{"compound": "zinc-blende InP", "method": "PBE", "lattice constant a [Å]": 5.947, "lab value": "a = 5.87 Å (300 K)"}
{"compound": "trigonal MgO2Zn", "space_group": "P3m1", "system": "Sn atom occupying a Zn lattice site (site 3 of 4), 1 in 12", "method": "r²SCAN", "lattice constant a [Å]": 3.270, "lattice constant c [Å]": 20.80, "mean distance from the doped site to its 4 nearest neighbours [Å]": 2.281, "change in volume per atom [%]": 1.959}
{"compound": "monoclinic AlGa2InO6", "space_group": "Cm", "method": "MACE-MPA-0 (machine-learned potential)", "elastic Debye temperature [K]": 440.4}
{"compound": "(0001)-oriented α-Zr surface", "system": "12.8 Å film", "method": "PBEsol+SOC", "density of states within about 0.2 eV of the Fermi level [states/eV per atom]": 1.257}
{"compound": "CsCl-type LaHg", "space_group": "Pm-3m", "system": "Na substituting for La, 1 in 16", "method": "PBE", "lattice constant a [Å]": 3.906, "mean distance from the doped site to its 8 nearest neighbours [Å]": 3.384, "change in volume per atom [%]": -0.594}
{"compound": "(101)-oriented tetragonal GeO2 surface", "system": "7.2 Å film", "method": "LDA", "mean distance to the nearest neighbour [Å]": 1.827, "distance between the film's outermost nuclei [Å]": 6.375, "shortest distance between two atoms [Å]": 1.776}
{"compound": "orthorhombic InN4Sc3", "space_group": "Pmm2", "system": "Hg atom occupying a Sc lattice site (site 3 of 3), under +2% of biaxial strain in the (001) plane ({10-10} on the underlying hexagonal axes), 1 in 12", "method": "MACE-MPA-0 (machine-learned potential)", "substitution energy [eV]": 6.38}
{"compound": "HfZr2Se6", "space_group": "P-3m1", "system": "Bi substituting for Zr, 1 in 8", "method": "PBE+D3(BJ)", "substitution energy [eV]": 4.07}
{"compound": "(11-20)-oriented rhombohedral HgSe2Zn surface", "space_group": "R3m", "system": "10.4 Å film", "method": "r²SCAN", "surface energy [J/m²]": 0.24}
{"compound": "rhombohedral B2CSe", "space_group": "R3m", "system": "neutral missing Se atom, 28-atom cell, from the pure elements", "method": "PBE", "defect formation energy [eV]": 0.41}
{"compound": "CuAu-type BiLi", "method": "AM05", "volume [Å³ per atom]": 23.6}
{"compound": "Cu3In2AlO6", "space_group": "C2/m", "method": "MACE-MPA-0 (machine-learned potential)", "remark": "without LO-TO splitting", "top optical phonon [cm⁻¹]": 680}
{"compound": "cubic Ni5Zr", "space_group": "F-43m", "system": "neutral antisite Zr on the Ni sublattice (16-fold site), 24-atom cell, Zr-rich", "method": "optB88-vdW", "remark": "doubtful: it includes the strain energy of another functional's geometry", "defect formation energy [eV]": -0.70}
{"compound": "orthorhombic KO6ScSn2", "space_group": "Pmm2", "method": "PBE", "lattice constant a [Å]": 3.450, "lattice constant b [Å]": 7.819, "lattice constant c [Å]": 5.212, "density [g/cm³]": 4.931, "mean distance to the nearest neighbour [Å]": 2.097, "mean distance from Sn to its 5 nearest neighbours [Å]": 2.041}
{"compound": "monoclinic Al3AsP2", "space_group": "Cm", "method": "PBE+D3", "hole mass (harmonic mean over directions) [m_e]": 0.308}
{"compound": "(001)-oriented scheelite-type O4SiZr surface", "system": "5.3 Å film", "method": "LDA", "electron affinity [eV]": 3.72}
{"compound": "3C-Ag", "system": "neutral native Ag interstitial, 27-atom cell, from the pure elements", "method": "PET-OMAD-S (machine-learned potential)", "defect formation energy [eV]": 5.07}
{"compound": "(11-20)-oriented rhombohedral CoRh surface", "space_group": "R-3m", "system": "6.6 Å film", "method": "PBE", "density of states within about 0.2 eV of the Fermi level [states/eV per atom]": 1.325, "spin polarisation near the Fermi level [%]": -42.60, "largest spin moment on one atom [μB]": 2.081}
{"compound": "(11-20)-oriented trigonal AlAs3GaIn surface", "space_group": "P3m1", "system": "6.2 Å film", "method": "r²SCAN", "ionization potential [eV]": 5.37}
{"compound": "(100)-oriented orthorhombic MoN2Ti2V surface", "space_group": "Imm2", "system": "8.0 Å film", "method": "LDA", "density of states within about 0.2 eV of the Fermi level [states/eV per atom]": 0.863}
{"compound": "zinc-blende AsGa", "space_group": "F-43m", "method": "PBE", "volume [Å³ per atom]": 23.7, "lab value": "volume = 22.59 Å³/atom (diffraction)"}
{"compound": "(100)-oriented orthorhombic PbSn surface", "space_group": "Pmma", "system": "11.8 Å film", "method": "PBE+SOC", "remark": "doubtful: it includes the strain energy of another functional's geometry", "surface energy [J/m²]": 0.42}
{"compound": "(11-20)-oriented trigonal MgS3Zn2 surface", "space_group": "P3m1", "system": "7.7 Å film", "method": "PBEsol", "ionization potential [eV]": 6.15}
{"compound": "(001)-oriented B1 ClCs surface", "system": "13.8 Å film", "method": "PBEsol+D3(BJ)", "calculated smallest direct gap [eV]": 4.807, "lab value": "bulk ClCs (Pm-3m): band gap = 8.3 eV"}
{"compound": "rutile HfO2", "space_group": "P42/mnm", "system": "(001) surface, 6.4 Å film", "method": "HSE06@PBE", "ionization potential [eV]": 7.68}
{"compound": "(110)-oriented tetragonal HfN2Ti surface", "space_group": "P4/mmm", "system": "6.6 Å film", "method": "PBE", "remark": "doubtful: it includes the strain energy of another functional's geometry", "surface energy [J/m²]": 1.38}
{"compound": "monoclinic Bi3S2SbSeTe3", "space_group": "Cm", "method": "PBE+D3(BJ)", "volume [Å³ per atom]": 29.8}
{"compound": "monoclinic AlBMo", "space_group": "C2/c", "system": "Sn atom occupying an Al lattice site, 1 in 10", "method": "PBEsol", "lattice constant a [Å]": 3.204, "lattice constant b [Å]": 14.04, "lattice constant c [Å]": 3.116, "mean distance from the doped site to its nearest neighbour [Å]": 2.474, "change in volume per atom [%]": 1.753}
{"compound": "tetragonal CdCl2", "space_group": "P-4m2", "system": "freestanding sheet, 4 layers", "method": "PET-OMAD-S+D3(BJ) (machine-learned potential)", "cleavage energy [J/m²]": 0.25}
{"compound": "monoclinic Br4CoNi", "space_group": "C2/m", "system": "freestanding sheet, 2 layers", "method": "PBE", "calculated band gap [eV]": 0.00}
{"compound": "Li2MnCoAs2", "space_group": "P-4m2", "system": "(001) surface, 18.7 Å film", "method": "PW91", "remark": "doubtful", "net moment [μB per atom]": 0.20}
{"compound": "Ag2Al2Cu", "system": "film, in (001) orientation,, about 9 Å thick ({110} on the underlying tetragonal axes), with Ni for the outermost Ag", "method": "PBE", "mean distance to the nearest neighbour [Å]": 2.422, "height between the outermost atoms [Å]": 6.766, "distance from a replaced site to the nearest atom of the rest of the film [Å]": 2.295}